First-principles data

Task: estimate the HSE06 result for a two-dimensional crystal of WMoSe4 (under an in-plane biaxial strain of -2%).
Answer: ionization potential 5.6 eV

Q: What does PBEsol give for Al8P4Sb3As (space group R3m, no. 160) (-1.5% equibiaxial strain in (0001))?
A: The lattice constant a is 8.010 Å, the lattice constant c is 20.17 Å, the density is 3.467 g/cm³, the mean distance to the nearest neighbour is 2.422 Å, the shortest distance from Al to its first shell of neighbours is 2.348 Å and the longest distance from Al to its first shell of neighbours is 2.626 Å.

Task: estimate the r2SCAN result for In6PAs2Sb3 (space group P3m1).
Answer: bulk modulus 50 GPa

Task: estimate the SevenNet-l3i5 (machine-learned potential) result for TiAlO3 (space group R3c, no. 161).
Answer: bulk modulus 209 GPa

Q: What does PBE give for wurtzite cadmium(II) selenide (space group P63mc, no. 186)?
A: The volume is 30 Å³ per atom.
Measurements on it find a volume of 28.05 Å³/atom (diffraction).

Task: estimate the PBE result for Y2InGaO6 (space group P-6m2) (at 1.5 GPa).
Answer: volume 14 Å³ per atom

Task: estimate the GW (G0W0 from PBE) result for GaAlPAs (space group Pmm2, no. 25).
Answer: theoretical band gap 1.9 eV

Task: estimate the PBEsol result for CuH (space group P63mc).
Answer: bulk modulus 127 GPa
In the lab, CuH (P63mc) shows a bulk modulus of 72.5 GPa (298 K, DAC XRD compression).